Calculated properties

* YRh2 in Fd-3m, -0.75% biaxial strain in the (001) plane: DFT (PBEsol) (remark: doubtful: the k-mesh, or the interpolation on it, may be too coarse) D(E) averaged from about 0.2 eV below to about 0.2 eV above EF 0.553 states/eV per atom
* NbAg in Cmmm, orthorhombic: r²SCAN+rVV10 D(E) averaged from about 0.2 eV below to about 0.2 eV above EF 0.717 states/eV per atom, mean carrier speed at the Fermi energy 5.659 10⁵ m/s
* Cu3Au-type HfRh3: DFT (r2SCAN) D(E) averaged from about 0.2 eV below to about 0.2 eV above EF 0.800 states/eV per atom, mean carrier speed at the Fermi energy 4.646 10⁵ m/s, temperature of fusion (T_fus) 2216 K [lab value: melting point 2278 K (quoted from Okamoto's review of the experimental Hf-Rh phase diagram)]
* WAs2 in C2/m: DFT (PBEsol) D(E) averaged from about 0.2 eV below to about 0.2 eV above EF 0.391 states/eV per atom